Calculated properties

Formula & Symmetry & Case & Method & Remark & CBM effective mass [m0] & measured \\
\hline
MgPb3TeS2Se & P1 & at 0.5 GPa & PBEsol & - & 0.22 & - \\
PbCd3SeTe3 & Pmm2 & +1% biaxial strain in the (001) plane, other dimensions held & WC & - & 0.25 & - \\
InScMgSiO$_{6}$ & No. 146 & on the lattice of MgAlInSiO6 & r2SCAN & - & 0.47 & - \\
SeOI$_{2}$ & No. 14 & at 1 GPa & HSE06+D3(BJ) & - & 0.86 & - \\
Y2ZnMnO6 & C2/m & spins ferromagnetic & PBEsol & doubtful & 1.55 & - \\
alpha-Bi$_{2}$SeO$_{5}$ & - & +5.4% shear strain between [001] and [100] & r2SCAN+D3(BJ) & doubtful & 0.69 & - \\
ZrSnO$_{3}$ & No. 38 & - & r2SCAN & - & 0.37 & - \\
In$_{2}$O$_{2}$ClBr & No. 25 & on the lattice of Tl2O2ClBr & rev-vdW-DF2 & - & 0.29 & - \\
cubic SrTiO3 & Pm-3m & +4.5% shear strain between [001] and [110] & r2SCAN & - & 0.60 & SrTiO3 (Pm-3m): electron mass 1.5 mₑ (a cyclotron mass, at a low temperature, by quantum oscillations, on electron-doped single crystals) \\
WMoCd$_{2}$O$_{8}$ & No. 82 & - & r2SCAN & - & 0.93 & - \\
Ta$_{2}$NiCl$_{12}$ & No. 2 & - & rVV10 & doubtful & 4.24 & - \\
half-Heusler TiPtGe & F-43m & -1.2% biaxial strain in the (110) plane & r2SCAN & doubtful & 0.56 & - \\
wurtzite LiBr & - & at 3 GPa & PBEsol & - & 0.39 & - \\
HgPbCs$_{2}$Cl$_{6}$ & No. 225 & -3.6% uniaxial strain along [111], other dimensions held & r2SCAN & doubtful & 0.28 & - \\
NaSe & No. 64 & - & PBEsol & - & 0.38 & - \\
CS$_{2}$ & No. 60 & - & r2SCAN & doubtful & 1.64 & - \\
BiHgBaNa & No. 216 & +0.5% biaxial strain in the (111) plane & MS2 & doubtful & 0.16 & - \\
GeBr4 & I-42m & - & r2SCAN+D3(BJ)-ATM & doubtful & 1.72 & - \\
Si2H2Cl4 & P21/c & - & r2SCAN+D3(BJ) & doubtful & 1.84 & - \\
InGe$_{3}$O$_{6}$H$_{3}$ & No. 160 & - & r2SCAN & - & 1.27 & - \\
TaLuO$_{4}$ & No. 36 & - & TASK & - & 1.53 & - \\
Cu$_{2}$ScYO$_{4}$ & No. 164 & -3.6% biaxial strain in the (0001) plane & TASK & - & 0.95 & - \\
orthorhombic WO$_{3}$ & No. 60 & -3% biaxial strain in the (001) plane & HSE06 & doubtful: the result may have an error that comes from the set-up or the analysis & 0.39 & unstrained WO3 (P21/c): electron mass 0.9 m_e (298 K, approximate value) \\
Cu$_{4}$KRbCl$_{4}$I$_{2}$ & No. 6 & - & PBEsol & - & 0.37 & - \\